Calculated properties

Compound, Space group, Case, Theory, Remark, Result, measured
orthorhombic PtPdSi2(1 1 0) surface, "Pmc21, #26", 9.2 Å film, PBE, -, mean nearest-neighbour (NN) spacing 2.424 angstrom; film thickness measured between the outermost atomic centers 7.913 angstrom; shortest interatomic distance 2.399 angstrom, -
monoclinic ordered Mg0.5Zn0.5O(0 1 0) surface, "Cm, #8", 6.5 Å film, LDA, -, computed lowest direct bandgap 2.139 eV, "Mg0.5Zn0.5O (alloy, P63mc): band gap 4.5 eV (film)"
In3Al2As4Sb, Cm, "neutral In vacancy (site 2 of 3), 30-atom cell, from the pure elements", PET-OMat-S+D3(BJ) (machine-learned potential), -, E_f 2.37 eV, -
monoclinic AlCl3 (aluminum trichloride), "C2/m, #12", -, PBEsol+D3, -, atomic volume 21.3 Å^3/atom, volume 22.09 Å³/atom (diffraction)
rutile cobalt difluoride, -, "Bi_Co, 1 in 8", PBEsol, doubtful, c-axis length 3.242 angstrom; volume change per atom 7.640 %, -
orthorhombic Ga2AlAs2Sb, "Pmn21, #31", -, SevenNet-l3i5 (machine-learned potential), -, atomic volume 25.7 Å^3/atom, -
monoclinic sodium nickel dioxide(1 0 0) surface, -, 7.5 Å film, PBEsol, "doubtful: the average over energy may be far from the value at the Fermi level itself, and can even change the other way", electron spin polarization in an energy window around E_F -50.30 %, -
rhombohedral AgCu3O2, "R-3m, #166", -, PBE, -, lattice parameter a 5.708 angstrom; c-axis length 9.360 angstrom; mass density 6.234 g/cc; mean nearest-neighbour (NN) spacing 1.918 angstrom; shortest interatomic distance 1.844 angstrom, -
TaMoN2, P-6m2, "neutral Ta-on-Mo antisite, 36-atom cell", LDA, -, average DOS within approximately ±0.4 eV of the Fermi level 0.396 states/eV per atom, -
monoclinic ZrCl4 (zirconium chloride), "P2/c, #13", -, PBE+D3(BJ), -, computed band gap 3.56 eV, -
triclinic ScGaGeSiO7, "P1, #1", "B_Ge, 1 in 4", r2SCAN, -, total spin moment m_s of the cell 1 μ_B; highest spin moment of any atom 0.457 μ_B, -
anti-rutile dititanium nitride(0 0 1) surface, -, 7.6 Å film, PBE, -, mean nearest-neighbour (NN) spacing 2.008 angstrom; film thickness measured between the outermost atomic centers 6.045 angstrom; shortest interatomic distance 1.918 angstrom, -
tetragonal Ti2ZrSnO8, "I-4, #82", -, PBEsol, -, mass density 5.635 g/cc; mean nearest-neighbour (NN) spacing 1.895 angstrom; lattice parameter a 4.930 angstrom; c-axis length 10.52 angstrom; Zr–neighbour distance averaged over the 8 closest atoms 2.198 angstrom; Sn–neighbour distance averaged over the 8 closest atoms 2.200 angstrom, -
trigonal ordered Bi2Te0.25Se0.75, "P3m1, #156", -, LDA, -, average DOS within approximately ±0.4 eV of the Fermi level 0.445 states/eV per atom, -
monoclinic SnGe2O6(0 0 1) surface, "C2/c, #15", 5.3 Å film, PBEsol, -, surface energy per unit area 1.23 J m-2, -
Na2K2H3Cl, I4/mmm, -, MACE-MPA-0 (machine-learned potential), -, ΔE_f -0.60 eV per atom, -
orthorhombic TiNbSi4, "Amm2, #38", "Nb_Ti^{0}, 30-atom cell", PBEsol, -, average DOS within approximately ±0.4 eV of the Fermi level 0.413 states/eV per atom, -
monoclinic ordered SnS1.75Se0.25, "Pm, #6", "Sn_i^{0}, 24-atom cell, from the pure elements", PBE+D3, doubtful: it includes the strain energy of another functional's geometry, E_f 0.48 eV, -
HfTaSSe3, Cm, "sheet, 2 layers", PBE+D3(BJ), -, mean nearest-neighbour (NN) spacing 2.549 angstrom; thickness d from the bottommost to the topmost atom 9.336 angstrom; mean interlayer spacing ⟨d⟩ 6.038 angstrom, -
trigonal Mn9AgIr2N3, "P-3m1, #164", -, LDA, doubtful: it includes the strain energy of another functional's geometry, ΔE_f -0.15 eV per atom, -
monoclinic ordered AlP0.5As0.25Sb0.25(0 1 0) surface, "Cm, #8", 8.1 Å film, PBE, -, surface energy per unit area 0.64 J m-2, -
delta-Ni2Al3(10-10) surface, "P-3m1, #164", 3.5 Å film, PBEsol, -, average DOS within approximately ±0.2 eV of the Fermi level 0.695 states/eV per atom, -
3R-tungsten(IV) sulfide, "R3m, #160", -, r2SCAN+rVV10, -, atomic volume 18.1 Å^3/atom, volume 17.74 Å³/atom (diffraction)
cubic Li4Cl3F, "Pm-3m, #221", -, HSE06@PBE, -, computed band gap 7.33 eV, -